Simulation summary

With rev-vdW-DF2, we obtain for the (110) surface plane of WMoPt4 in No. 123 (3.9 Å thick) a density of states within about 0.2 eV of the Fermi level of 1.127 states/eV per atom. Calculations on a slab cut parallel to the (0001) plane of Rh2Co (thickness ≈ 13 Å, indexed as {111} in the underlying cubic cell, Ag substituted for the outermost Rh) with r²SCAN yield a work function of 4.78 eV. Calculations on SrZnAsF in No. 129 with HSE yield a lattice constant a of 4.116 Å, a lattice constant c of 9.176 Å, a density of 5.275 g/cm³, a mean distance to the nearest neighbour of 2.530 Å and a mean distance from As to its 4 nearest neighbours of 2.573 Å. With sX-LDA, we obtain for the (10-10) surface plane of SrCa2O3 in No. 164 (12.0 Å thick) a calculated band gap of 1.12 eV. Calculations on LaPtGeN in P4/nmm with r²SCAN yield a density of states within about 0.4 eV of the Fermi level of 0.356 states/eV per atom. With HSEsol, we obtain for the In_Y (q = 0) defect in YSc2InN4 in No. 10 (32-atom supercell) a calculated widest gap near the Fermi level of 1.982 eV and a calculated gap between filled and empty levels of 1.982 eV. Calculations on Te substituting for P in Al2PBi in I-42d (1 in 8) with MACE-MPA-0 (machine-learned potential) yield a substitution energy of 0.51 eV. Calculations on the (010) surface plane of CaLa2Zn in No. 71 (10.8 Å thick) with mBEEF (remark: doubtful: it includes the strain energy of another functional's geometry) yield a surface energy of 0.60 J/m². Calculations on Co2Zn2SnSi in No. 38 with GGA-PBEsol yield a density of states within about 0.4 eV of the Fermi level of 0.596 states/eV per atom. Calculations on the (010) surface plane of ZnP2 in No. 33 (5.1 Å thick) with GGA-PBEsol yield a work function of 4.89 eV. Calculations on a slab cut parallel to the (10-10) plane of PtAg5 (thickness ≈ 13 Å, indexed as {11-20} in the underlying hexagonal cell, Cu substituted for the outermost Ag) with HISS yield a calculated band gap of 0.00 eV. With HSE, we obtain for the Pb_Ag defect (site 1 of 2) in Ag2CuAsS4 in No. 82 (1/8 substitution) a calculated gap between filled and empty levels of 0.000 eV. Calculations on the (110) surface of SnHgS2 in P-1 (9.2 Å film) with HSEsol (remark: doubtful: it includes the strain energy of another functional's geometry) yield a surface energy of 0.16 J/m². With HSE, we obtain for the (001) surface plane of Tl2RuCl2Br4 in No. 12 (17.5 Å thick) (remark: doubtful: this k-mesh is coarse for a metal) an ionization potential of 6.54 eV. With r²SCAN, we obtain for Ba2SeTe in No. 59 a volume of 40.3 Å³ per atom. With HSE, we obtain for Zr3TaMn8 in No. 8 a density of states within about 0.4 eV of the Fermi level of 0.375 states/eV per atom, a spin polarisation near the Fermi level of -5.56 % and a largest spin moment on one atom of 3.331 μB. Calculations on a sheet of SbTeCl in P3m1 (3 layers) with HSE06+D3(BJ) (remark: doubtful) yield a work function of 7.26 eV. Calculations on the (100) surface plane of Nb3Ge2 in No. 127 (10.2 Å thick) with HSE03 yield a calculated band gap of 0.00 eV. With SevenNet-l3i5 (machine-learned potential), we obtain for Ca3LaInSnGe4 in No. 6 a bulk modulus of 49 GPa. With r²SCAN, we obtain for the Ag_Ti defect in columbite TiO2 (Ag doping level: 25%) a lattice constant a of 4.577 Å, a lattice constant b of 5.604 Å, a lattice constant c of 4.973 Å, a mean distance from the doped site to its 6 nearest neighbours of 2.070 Å and a change in volume per atom of 3.988 %. With r2SCAN+D3(BJ)-ATM, we obtain for the V_Zn (q = 0) defect (site 3 of 3) in Zn6S2Se3Te in No. 115 (relative to the pure elements, supercell of 24 atoms) a defect formation energy of 3.93 eV. With MVS, we obtain for the V_O (q = 0) defect (site 3 of 4) in CsLiCd3O4 in No. 8 (27-atom supercell) a calculated widest gap near the Fermi level of 1.728 eV and a calculated gap between filled and empty levels of 1.728 eV. Calculations on the (100) surface plane of SrTiN2 in No. 129 (13.5 Å thick) with GGA-PBEsol yield a calculated smallest direct gap of 1.109 eV. In experiments on bulk SrTiN2 (P4/nmm), the band gap is 1.63 eV (polycrystal, optical absorption edge). With vdW-DF2, we obtain for CdBeHg2Te4 in I-42m a shear modulus (Hill average) of 13.24 GPa, a Young's modulus (Hill average) of 34.85 GPa, an elastic constant C11 of 43.42 GPa, an elastic constant C12 of 26.26 GPa, an elastic constant C13 of 25.79 GPa and an elastic constant C33 of 41.98 GPa.